DFT results

r2SCAN+rVV10 predicts that the point defect P_Ge (6-fold site) in monoclinic Ge3F8 [P2_1/c] (16.7% P doping) has a computed width of the largest electronic gap close to EF of 2.682 eV and a computed E_LUMO − E_HOMO of 0.000 eV.

DFT (PBE) predicts that the (110) surface of Heusler FeCo2In [Fm-3m] (8.3 Å film) has a work function φ of 4.36 eV.

DFT-LDA gives a two-dimensional crystal of rhombohedral NiBr2 [R-3m] (3 ML) a CBM depth below vacuum of 5.67 eV.

HSE06@PBE gives the (111) surface plane of cubic Mg2OsH6 [Fm-3m] (slab thickness = 7.6 Å) an E_vac − E_VBM of 5.94 eV.

MACE-MPA-0 (machine-learned potential) gives RuRhCoAl3 [Amm2] a bulk modulus B of 194 GPa.

PET-OMAD-S (machine-learned potential) predicts that the neutral point defect Ge_Se in monoclinic Ge3SSeTe [Cm] (24-atom supercell, elemental reference states) has a formation energy of 1.26 eV.

DFT (PBEsol) gives the (010) surface of alpha-V2O5 [Pmmn] (17.5 Å film) an E_vac − E_VBM of 6.66 eV.

DFT (r2SCAN) gives the (010) surface of Zr3TiN2 [Amm2] (3.8 Å film) a computed energy gap of 0.00 eV.

PET-OMAD-S (machine-learned potential) predicts that a two-dimensional crystal of ordered SiSe0.25S1.75 has a maximum zone-centre phonon frequency ω_max of the modelled cell of 600.7 1/cm and a ΔE_mix vs. isostructural 2D SiS2 and 2D SiSe2 of 1.745 meV atom⁻¹.

optB88-vdW gives BaSi [Cmcm] (remark: doubtful: it includes the strain energy of another functional's geometry) a formation energy per atom of -0.57 eV/atom. Measurements on it find a formation enthalpy of -100 kJ/mol (give or take 0.03, by Knudsen effusion).

DFT (r2SCAN) predicts that the (010) surface of CoNiGeSi [Pmn21] (16.0 Å film) has a near-Fermi-level density of states (DOS, window half-width ≈ 0.2 eV) of 0.598 states/eV per atom.

PBE+D3(BJ) predicts that the (100) surface of CuSe2 [Pnnm] (9.9 Å film) has a work function φ of 4.95 eV.

r2SCAN+D3(BJ)-ATM predicts that the (010) surface plane of monoclinic Al2GeSiO7 [Cm] (slab thickness = 3.9 Å) (remark: doubtful: the cell's symmetry or starting geometry may have kept it from a lower structure) has an E_vac − E_VBM of 5.96 eV.

DFT (PBEsol) predicts that orthorhombic ordered Ga0.8Al0.2P [Imm2] has a directional harmonic mean hole mass ⟨1/mh*⟩⁻¹ of 0.225 m₀.

DFT (PBEsol) gives the neutral point defect Va_N (next to 2 Ge and 1 Sn) in hexagonal ordered Sn1.5Ge1.5N4 [P-6] (28-atom supercell, elemental reference states) a formation energy of 1.63 eV.

hybrid DFT (HSE06) gives rock-salt TlBr [Fm-3m] a computed energy gap of 2.66 eV. In experiments on TlBr (Pm-3m), the band gap is 2.7 eV.

DFT (r2SCAN) gives the (100) surface plane of tetragonal ZrO2 [P4_2/nmc] (slab thickness = 7.2 Å) a CBM depth below vacuum of 2.17 eV. When ZrO2 (phase not stated) is measured, the electron affinity is 2.5 eV.

DFT (PBE) gives the (100) surface plane of orthorhombic Ga3Al2P4As [Imm2] (slab thickness = 7.9 Å) a CBM depth below vacuum of 4.10 eV.

WC gives a (111) slab of Rh (~11 Å thick, outermost Rh replaced by Pd) a near-Fermi-level density of states (DOS, window half-width ≈ 0.2 eV) of 1.230 states/eV per atom.

DFT (r2SCAN) gives orthorhombic ZrSn3O8 [Fmm2] a computed energy gap of 3.16 eV.

SevenNet-l3i5 (machine-learned potential) predicts that alpha-LiGaO2 [R-3m] has an atomic volume of 9.2 Å³/atom. Experiment gives LiGaO2 (Pna21) a volume of 10.75 Å³/atom (diffraction).

PET-OMAD-S (machine-learned potential) predicts that the (111) surface plane of vacancy-ordered double perovskite Rb2TiCl6 (slab thickness = 5.9 Å) has a surface energy per unit area of 0.06 J/m2.

DFT (PBEsol) predicts that orthorhombic Ag3Pb3AuSb [Pmm2] has a length of lattice vector a of 4.566 Å, a b lattice parameter of 9.005 Å, a cell parameter along the c axis of 4.632 Å, a theoretical density of 11.02 g cm⁻³, a mean nearest-neighbour distance of 2.901 Å and an average distance between Sb and its 6 nearest neighbours of 3.181 Å.

DFT-LDA gives YIn3N4 [Pm-3m] a near-Fermi-level density of states (DOS, window half-width ≈ 0.4 eV) of 0.252 states/eV per atom.